compound, symmetry, system, method, remark, result, lab value
VSe, P63mc, -, PBEsol, -, density of states within about 0.2 eV of the Fermi energy 0.669 states/eV per atom; Fermi velocity averaged over the Fermi surface 2.752 10⁵ m/s; spin polarisation near the Fermi level 88.54 %; largest local magnetic moment (spin contribution) 2.454 μB; energy relative to the rock-salt phase 126.1 meV/atom, -
TiNbSnSrO6, "F-43m, no. 216", +1.5% biaxial strain in the (001) plane, PBE, -, density of states within about 0.2 eV of the Fermi energy 0.279 states/eV per atom; ΔE vs. the undeformed cell 5.569 meV/atom; avg. in-plane stress (+ = tension) 4.739 GPa, -
TiB, Pnma, -, PBE, -, density of states within about 0.2 eV of the Fermi energy 0.509 states/eV per atom, -
SbAlPAs, "R3m, no. 160", -, PBE, -, density of states within about 0.2 eV of the Fermi energy 0.078 states/eV per atom, -
Sn2HfRuO6, P4/mmm, at 4 GPa, PBEsol, -, density of states within about 0.2 eV of the Fermi energy 0.383 states/eV per atom; spin polarisation near the Fermi level 8.90 %; largest local magnetic moment (spin contribution) 0.650 μB, -
SnZnAc2, "Fm-3m, no. 225", -, r2SCAN, -, density of states within about 0.2 eV of the Fermi energy 0.777 states/eV per atom; Fermi velocity averaged over the Fermi surface 4.053 10⁵ m/s, -
ZrCd2SiO6, "Fm-3m, no. 225", -, PBEsol, doubtful, density of states within about 0.2 eV of the Fermi energy 0.017 states/eV per atom, -
V2Ir3Cu3, P-4m2, at 15 GPa, PW91, -, density of states within about 0.2 eV of the Fermi energy 0.954 states/eV per atom, -
aluminum antimonide, "Cmcm, no. 63", "+3% uniaxial strain along [010], other dimensions held", PBE, -, density of states within about 0.2 eV of the Fermi energy 0.419 states/eV per atom; axial stress under uniaxial loading (tensile positive) 1.000 GPa, -
Al4Ni3Co, "Pm, no. 6", -, PBE, -, density of states within about 0.2 eV of the Fermi energy 0.435 states/eV per atom, -
WZrSSe3, P3m1, -, GFN1-xTB (tight binding), doubtful: it relaxed to a cell whose proportions differ from the given one's by over 8%, density of states within about 0.2 eV of the Fermi energy 0.260 states/eV per atom; shear modulus (VRH average) 21.75 GPa; VRH Young's modulus 57.30 GPa; C11 133.8 GPa; C12 47.30 GPa; C13 16.14 GPa, -
Pd2SrAs2, "I4/mmm, no. 139", -, MS2, -, density of states within about 0.2 eV of the Fermi energy 0.378 states/eV per atom, -
ordered W0.5Mo0.5PI, "P-6m2, no. 187", -, LDA, -, density of states within about 0.2 eV of the Fermi energy 0.573 states/eV per atom, -
HfVTiO6, P3m1, at 5 GPa, PBEsol, -, density of states within about 0.2 eV of the Fermi energy 0.292 states/eV per atom; spin polarisation near the Fermi level 100 %; largest local magnetic moment (spin contribution) 0.909 μB, -
Si4C3Ge, "P-4m2, no. 115", -, PBE+D3(BJ), -, density of states within about 0.2 eV of the Fermi energy 0.174 states/eV per atom, -
W2Mo, "I4/mmm, no. 139", -, PBE+SOC, -, density of states within about 0.2 eV of the Fermi energy 0.495 states/eV per atom; Fermi velocity averaged over the Fermi surface 7.122 10⁵ m/s, -
Sn2Cu3Ni3, "Pmm2, no. 25", +0.5% biaxial strain in the (001) plane, PBEsol, -, density of states within about 0.2 eV of the Fermi energy 0.546 states/eV per atom; ΔE vs. the undeformed cell 0.449 meV/atom; avg. in-plane stress (+ = tension) 0.995 GPa, -
fcc copper, -, -, PBE, -, density of states within about 0.2 eV of the Fermi energy 0.296 states/eV per atom; Fermi velocity averaged over the Fermi surface 11.14 10⁵ m/s; shear modulus (VRH average) 50.21 GPa; VRH Young's modulus 134.6 GPa; C11 166.4 GPa; C12 127.7 GPa, "shear modulus = 48 GPa (bulk), Young's modulus = 120 GPa (fcc), C11 = 170 GPa (single crystal, 300 K, ultrasonic pulse-echo), C12 = 122.5 GPa (fcc, single crystal, listed beside 0 K calculations)"
AlTi2N3, "P-3m1, no. 164", at 8 GPa, PBEsol, -, density of states within about 0.2 eV of the Fermi energy 0.247 states/eV per atom, -
ordered Mg0.5Zn0.5PbSb2, "I-4, no. 82", on the lattice of MgZnGe2Sb4, PBEsol, doubtful, density of states within about 0.2 eV of the Fermi energy 0.082 states/eV per atom, -
delta-tungsten mononitride, "P-6m2, no. 187", +0.8% biaxial strain in the (0001) plane, PBE, -, density of states within about 0.2 eV of the Fermi energy 0.529 states/eV per atom; Fermi velocity averaged over the Fermi surface 6.876 10⁵ m/s; ΔE vs. the undeformed cell 2.759 meV/atom; avg. in-plane stress (+ = tension) 4.873 GPa, -
CsCl-type ruthenium aluminide, -, -, PBE, -, density of states within about 0.2 eV of the Fermi energy 0.813 states/eV per atom; Fermi velocity averaged over the Fermi surface 5.455 10⁵ m/s; direction-averaged Drude plasma frequency 7.648 eV; mean ρ_0 × λ over crystal directions 5.698 10⁻¹⁶ Ω m², -
VBaSe3, "P63/mmc, no. 194", spins ferromagnetic, LDA, -, density of states within about 0.2 eV of the Fermi energy 0.850 states/eV per atom; spin polarisation near the Fermi level 70.68 %; largest local magnetic moment (spin contribution) 0.810 μB, -
ReSTe, "P63mc, no. 186", -, r2SCAN, -, density of states within about 0.2 eV of the Fermi energy 0.742 states/eV per atom, -